Calculated properties

With r2SCAN, we obtain for cubic V3Si [Pm-3m] a mean atomic volume of 13.0 Å3/atom. In the lab, V3Si (Pm-3n) shows a volume of 13.15 Å³/atom (diffraction).

With vdW-DF2, we obtain for monoclinic Ag2CdGeSe3Te [Cm] ((010) biaxial strain, ε = -0.8%) a mean atomic volume of 31.3 Å3/atom.

Calculations on cubic Cs2SrCdBr6 [Fm-3m] with PBEsol yield a mean atomic volume of 36.7 Å3/atom.

With HISS, we obtain for TiPd5P [P4/mmm] a mean atomic volume of 14.7 Å3/atom.

With r2SCAN+D3(BJ), we obtain for cubic ZnTiF6 [Fm-3m] a mean atomic volume of 14.5 Å3/atom.

With PET-OMat-S (machine-learned potential), we obtain for orthorhombic Sr2Pd3 [Immm] a mean atomic volume of 24.0 Å3/atom.

With PBEsol, we obtain for hexagonal ordered Mg0.5Zn1.5Cu [P6/mmm] a mean atomic volume of 14.6 Å3/atom.

Calculations on orthorhombic Ge3Si2C3 [Fmm2] with PBEsol yield a mean atomic volume of 13.3 Å3/atom.